crystal; space group; method; volume [Å³/atom]; measured
Ru2TiP3; Pnma; r²SCAN+rVV10; 14; -
BeMgS2; Pmn2_1; r²SCAN+rVV10; 16; -
BiSn2Al; Pmm2; r²SCAN+rVV10; 34; -
Au2SbSe3; C2/c; r²SCAN+rVV10; 27; -
Mn3MgO4; P-43m; r2SCAN meta-GGA; 13; -
SiTe2Se2; P21; r²SCAN+rVV10; 32; -
In2Ge2Te; I4_1/amd; r²SCAN+rVV10; 30; -
AgCuO2; C2; r²SCAN+U; 13; AgCuO2 (R-3m): volume = 12.39 Å³/atom (diffraction)
VCd4Li3S8; P-4; r2SCAN meta-GGA; 23; -
WNa2S4; Fd-3m; HSE06 hybrid DFT; 25; -
MgMnGe2O6; P-3m1; r²SCAN+U; 11; -
Be2Sb2O7; P-1; r2SCAN meta-GGA; 10; -
GeN; P3m1; r2SCAN meta-GGA; 15; -
Fe2Co; I4/mmm; r2SCAN meta-GGA; 12; -
ZnPdIrRuNiY; Cm; r2SCAN meta-GGA; 15; -
CuCaLiS2; P3m1; r²SCANh; 18; -
Ir2Ba2S5; P-1; r2SCAN meta-GGA; 26; -
AlHf2O3; P-1; r2SCAN meta-GGA; 13; -
Al2MoTi3; Cmmm; r2SCAN meta-GGA; 16; -
ZnGeSiO5; C2/c; r2SCAN meta-GGA; 11; -
Tl2HgCd3Te5; Cm; r²SCAN+rVV10; 34; -
BaCaSn; Pnma; r²SCANh; 38; -
In2ZnSiN4; Pna2_1; r2SCAN meta-GGA; 13; -
MnHgF4; I4_1md; r2SCAN meta-GGA; 15; -
Cu2GeTeSe2; Imm2; r2SCAN meta-GGA; 23; -
PdCo4; R-3m; r²SCAN+rVV10; 12; -
TiTeF8; Pbca; r²SCAN+rVV10; 14; -
La4AsO2; R-3m; r²SCAN+rVV10; 28; -
GaCu2La3O9; P-3c1; r²SCAN+U; 12; -
YNbPd2Se5; Pmm2; r²SCAN+rVV10; 22; -
wurtzite-derived Mg2SbN3; Cmc21; r²SCAN+rVV10; 13; -
VTi2TeSe4; P-1; r²SCAN+rVV10; 22; -